With PBEsol+U, we obtain for LaCu<sub>2</sub>BiO<sub>2</sub>Se<sub>2</sub> (P4mm) an atomic volume of 17 Å³ per atom.
Calculations on CaLa<sub>2</sub>GeO<sub>6</sub> (R-3) with MACE-MPA-0 (machine-learned potential) yield an atomic volume of 13 Å³ per atom.
With r2SCAN, we obtain for tetragonal BeAg2HfS4 (I-42m, #121) an atomic volume of 21 Å³ per atom.
In the lab, unstrained TiB (Pnma) shows a volume of 10.67 Å³/atom (diffraction). Calculations on B27-titanium monoboride (+4.5% uniaxial strain parallel to [100]) with PBEsol yield an atomic volume of 11 Å³ per atom.